According to rVV10, Hf2VSe4Te2 (P3m1) has a magnetic moment of 0.1 μB/atom.

At the r2SCAN level, trinickel boride (Ni₃B) (#167) (with the lattice vectors of Ni₃C) shows a calculated band gap of 0.0 eV. Experimentally, unstrained Ni3B (Pnma) has a band gap of 0 eV (a metal, no gap).

At the PBEsol level, Tl2PdF3Br (Amm2) shows a transverse speed of sound in a polycrystal of 1.071 km/s and an elastic Debye temperature of 128.0 K.

According to PBEsol, Pd2PtIn3 (P-3m1) has a volume of 17 Å³/atom.

At the LDA (VWN) level, D0a Ni₃Nb (+1.6% biaxial (010) strain at constant perpendicular cell length) shows a density of states within about 0.2 eV of the Fermi level of 0.665 states/eV per atom.

At the PBEsol level, Fe₅Hf (#216) (external pressure of 2.5 GPa) shows a volume of 12 Å³/atom.

According to PET-OMat-S (machine-learned potential), Sr2PdSe (R-3m) has a formation energy of -1.2 eV/atom.

At the PBEsol level, ZnHg₅S₂Te₄ (#156) shows a bulk modulus of 47 GPa.

According to HSE12s, Heusler GaNi₂Ta has a volume of 13 Å³/atom. Experimentally, it has a volume of 13.05 Å³/atom (diffraction).

According to PBEsol+SOC, inverse Heusler CoFe₂Si ((001) plane strained biaxially by -0.75%) has a density of states within about 0.2 eV of the Fermi level of 0.436 states/eV per atom, a largest spin moment on one atom of 2.591 μB and a largest orbital moment on one atom, in size of 0.047 μB.

At the LDA level, HgSnSe (Cmme) (+2% biaxial strain in the (001) plane) shows a volume of 26 Å³/atom.

According to r²SCAN+rVV10, FeTaO4 (I-4m2) (-2.4% biaxial strain in the (001) plane) has a calculated band gap of 1.9 eV.

At the TM level, Sc₆P₃TeSe₂ (#12) shows a volume of 20 Å³/atom.

According to PBEsol, CdAg₂GeSe₃Te (#8) (+1.6% biaxial (010) strain at constant perpendicular cell length) has a calculated band gap of 0.0 eV.

According to r2SCAN, InCu₄Re (#216) has a shear modulus (Hill average) of 57.22 GPa, a Young's modulus (Hill average) of 155.2 GPa, an elastic constant C11 of 238.4 GPa, an elastic constant C12 of 150.0 GPa, an elastic constant C44 of 67.99 GPa and a Poisson's ratio (Hill average) of 0.356.

At the DD-RSH-CAM level, ZnCd₇S₈ (#156) (with the lattice vectors of Cd₇ZnSe₈) shows a calculated smallest direct gap of 2.328 eV.

According to MACE-MPA-0+D3(BJ) (machine-learned potential), Pb₂SbAsO₄I₂ (#38) has a formation energy of -1.3 eV/atom.

At the TM level, TaW₃ (#123) shows a volume of 16 Å³/atom.

According to HSE06, Pb₂Tl₂S₃ (#12) ((001) plane strained biaxially by +2%) has a calculated band gap of 0.9 eV.

At the mTASK level, InNa₃P₂O₈ (#12) shows a calculated band gap of 5.9 eV.

At the rVV10 level, VF₂Cl₂ (#13) shows a lowest optical phonon at the zone centre (negative if imaginary) of 39.38 cm⁻¹.

At the RPA@r²SCAN level, GaAlPt₂Ge₂ (#115) shows an energy of mixing from PtAlGe and PtGaGe in the F-43m structure of -2.633 meV/atom.

According to r2SCAN, tantalum pentoxide (Ta₂O₅) (#12) (+2% biaxial (100) strain at constant perpendicular cell length) has a static dielectric constant of 17. In experiments on unstrained Ta2O5 (β), the static permittivity is 24 (292 K, at 1 kHz).

According to mBEEF, Pd₂VMg (#123) has a density of states within about 0.2 eV of the Fermi level of 0.700 states/eV per atom.